DFT results

Formula & Symmetry & System & Functional & Remark & Result & lab value \\
\hline
Sr$_3$GeN$_2$ & P4/mbm, #127 & - & r2SCAN & - & calculated bandgap 0.00 eV & - \\
barium nickelate & P6$_3$cm, #185 & - & r2SCAN+U & - & density ρ 6.12 g/cm^3; energy relative to the most stable decomposition products -69 meV/atom & - \\
beta-CdTeO3 & Pnma & - & r2SCAN & - & net magnetization 0.00 μ_B/atom & - \\
CdAl$_2$SnN$_4$ & Pmn2$_1$, #31 & - & r2SCAN+rVV10 & - & density ρ 5.59 g/cm^3; energy relative to the most stable decomposition products 77 meV/atom; cohesive energy of the solid 4.71 eV/atom & - \\
Mn$_3$O$_5$ & C2/c, #15 & - & r2SCAN+U & - & volume per atom 10.2 Å³/atom & - \\
Ga$_2$BiSb$_2$ & R3m, #160 & - & r2SCAN, with independent particles & - & k$_{film}$(365 nm) 2.44; film n at 365 nm 3.22 & - \\
LiMg$_2$B$_4$ & R$\bar{3}$m, #166 & spin-orbit: if heavy & r2SCAN with the coupling to phonons & - & linear specific heat coefficient γ$_{el}$ (r2SCAN, incl. any SOC correction) 7.99 mJ/(mol K²) & - \\
LaBiV2O8 & I-4 & (112) surface & r2SCAN & - & γ$_{surf}$ 0.72 J/m² & - \\
Cd$_4$AsP$_3$ & P2$_1$, #4 & temperature: 600, bands: hse06, carriers: holes, doping: 19 & perturbation theory (r2SCAN) & - & high-frequency dielectric constant used as input to AMSET 14.5 & - \\
NaBiSe$_2$ & C2/c, #15 & (110) face & r2SCAN+rVV10 & - & valence band maximum below the vacuum level 4.85 eV & - \\
Ga$_3$Mo$_4$Se$_{10}$S & P321, #150 & - & r2SCAN+rVV10 & - & B$_0$ 41 GPa & - \\
K$_6$Cd$_3$V$_4$S$_{16}$ & I$\bar{4}$3d, #220 & temperature: 300 & Boltzmann equation in PET-MAD, on a structure that the potential relaxed and DFT didn't & - & relative coherence contribution to the lattice thermal conductivity at 300 K (BTE, machine-learned potential) 42.72 %; τ$_{4ph}$⁻¹/τ$_{tot}$⁻¹ for heat-carrying phonons at T = 300 K (machine-learned potential, Boltzmann equation) 11.1 %; κ-weighted median phonon MFP (MLIP, BTE, 300 K) 22.0 nm; lattice thermal conductivity along the a axis at 300 K from the Boltzmann transport equation with a machine learning interatomic potential 0.51 W/(m·K); lattice thermal conductivity along the b axis at 300 K from the Boltzmann transport equation with a machine-learning potential 0.51 W/(m·K); lattice thermal conductivity along [001] at 300 K obtained by solving the BTE with MLIP force constants 0.51 W/(m·K) & - \\
barium germanate & P$\bar{1}$, #2 & - & DD-r2SCANH with spin-orbit coupling & - & calculated bandgap 6.91 eV & - \\
Fe$_7$Co$_2$ & P$\bar{3}$m1, #164 & - & r2SCAN & - & calculated bandgap 0.00 eV & - \\
Ti$_3$Nb$_2$C$_3$N$_2$ & R$\bar{3}$m, #166 & spin-orbit: if heavy & r2SCAN with the coupling to phonons & - & linear specific heat coefficient γ$_{el}$ (r2SCAN, incl. any SOC correction) 14.84 mJ/(mol K²) & - \\
Ga$_2$Al$_3$SI$_9$ & P1, #1 & - & r2SCAN & - & density ρ 3.60 g/cm^3; energy relative to the most stable decomposition products 18 meV/atom; cohesive energy of the solid 2.76 eV/atom & - \\
Na$_7$LuSeS & R$\bar{3}$m, #166 & - & r2SCAN & - & rigidity modulus 7 GPa; Young's modulus 18 GPa & - \\
ScSnS$_3$ & R$\bar{3}$, #148 & - & r2SCAN & - & B$_0$ 46 GPa & - \\
Na$_4$Au$_2$O & P4/nmm, #129 & - & r2SCAN & - & rigidity modulus 24 GPa; Young's modulus 62 GPa & - \\
germania & Pbca, #61 & temperature: 300 & r2SCAN & - & lattice thermal conductivity along the most conductive direction at 300 K (BTE, r2SCAN) 22.59 W/(m·K); average LTC at 300 K excluding isotope scattering, from r2SCAN Boltzmann transport calculations 22.84 W/(m·K); τ$_{4ph}$⁻¹/τ$_{tot}$⁻¹ for heat-carrying modes (r2SCAN-BTE, T = 300 K) 1.9 %; κ-weighted median phonon MFP (r2SCAN, BTE, 300 K) 74.8 nm; lattice thermal conductivity along the a axis at 300 K from the Boltzmann transport equation with r2SCAN 21.50 W/(m·K); lattice contribution to the thermal conductivity along b at 300 K (Boltzmann transport, r2SCAN meta-GGA) 22.36 W/(m·K) & GeO2 (P42/mnm): thermal conductivity 52.9 W/(m K) (film, 1100 nm, along c, 300 K, time-domain thermoreflectance) \\
Ti2InC & P63/mmc & - & r2SCAN & - & ΔE$_f$ -0.79 eV/atom & - \\
Ag$_3$Sn$_3$Ge$_2$Sb$_6$ & I$\bar{4}$3m, #217 & - & HSEsol & - & calculated bandgap 1.02 eV & - \\
Ta3B8 & P6/mmm & spin-orbit: if heavy & the Boltzmann equation for a metal (r2SCAN, scaled by Ziman's formula, with PBEsol's spin-orbit correction) & - & phonon-limited resistivity at 77 K from the Ziman formula (r2SCAN, including any spin-orbit correction) 1.72 μΩ cm & - \\
CaRh$_3$Ga$_2$ & P6/mmm, #191 & - & r2SCAN & - & B$_0$ 141 GPa & - \\
ScMg$_2$Ti$_4$C$_2$ & R$\bar{3}$m, #166 & - & r2SCAN & the magnetic order is undecided & site magnetic moment (max.) 0.46 μB; μ$_{0M}$ 0.00 T; magnitude of the spin polarisation of the Fermi-level density of states 0.00 %; magnetic energy difference ΔE = E$_{other}$ − E$_{FM}$ (lowest-energy other order) -1 meV per magnetic atom & - \\
GaAl$_4$As$_5$ & R3m, #160 & (01$\bar{1}$2) face & r2SCAN+rVV10 & - & γ$_{surf}$ 1.10 J/m² & - \\
Cu3PS4 & Pmn21 & - & HSE06 & - & calculated bandgap 2.24 eV & - \\
YTaNb$_2$O$_6$ & Amm2, #38 & - & r2SCAN & - & density ρ 7.18 g/cm^3; energy relative to the most stable decomposition products 38 meV/atom; cohesive energy of the solid 7.19 eV/atom & - \\
TlS & Fm-3m & - & PBEsol & - & net magnetization 0.00 μ_B/atom & - \\
InSb$_3$O$_6$ & Ia$\bar{3}$, #206 & - & HSE06 & - & calculated bandgap 2.93 eV & - \\
TlGa2I3 & P21/m & - & r2SCAN & - & ε$_∞$ (r2SCAN) 7.73 & - \\
Co$_2$AlB$_2$ & Cmmm, #65 & - & r2SCAN & - & density ρ 6.26 g/cm^3; energy relative to the most stable decomposition products 68 meV/atom; cohesive energy of the solid 5.33 eV/atom; N(E$_F$) 0.36 per eV per atom & - \\